BaSb2O4 (C2/m, #12); r²SCAN+rVV10; bulk/shear modulus ratio 2.67; v_l 2.68 km s⁻¹; shear wave velocity 1.34 km s⁻¹; average speed of sound 1.50 km s⁻¹; Debye temp. 163 K; κ_ph,min 0.40 W/(m·K)
Ca2InSi2 (P4/mbm); r2SCAN; R(450 nm) 48 %; R(550 nm) 47 %; R(633 nm) 43 %; R(650 nm) 45 %
molybdenum disulphide (P-6m2, #187); r²SCAN+rVV10; in-plane (ab) hole effective mass 1.2 m_e; m_h* (∥ c) 0.74 m_e [experiment: MoS2 (2H, P63/mmc): hole mass = 0.8 m_e (in the basal plane, 20 K, ARPES)]
NbVNiRh (Pmmm, #47); r2SCAN; density of electronic states at ε_F 0.74 per eV per atom